{"formula": "Nb₁₃Au₃", "sg": "Pmmm", "case": "neutral Nb-site vacancy (site 4 of 6), 32-atom cell", "xc": "HSE06", "DOS near EF (about ±0.4 eV) [states/eV per atom]": 0.805}
{"formula": "In2Ga3As4Sb", "sg": "I-4m2", "case": "neutral Sb-on-Ga antisite (site 2 of 2), 30-atom cell", "xc": "r²SCAN", "average displacement of first-nearest-neighbor atoms away from the defect site [Å]": 0.267, "largest atomic shift in the host crystal [Å]": 0.267}
{"formula": "(100) BaNb₂O₆ surface", "sg": "Pbam", "case": "6.1 Å film", "xc": "HSEsol", "calculated energy band gap [eV]": 3.8, "measured": "bulk BaNb2O6 (C2221): band gap 3.84 eV (powder, diffuse reflectance)"}
{"formula": "(110) Ru₃B surface", "sg": "Cmcm", "case": "10.6 Å film", "xc": "r2SCAN+D3(BJ)-ATM+SOC", "DOS near EF (about ±0.2 eV) [states/eV per atom]": 0.890}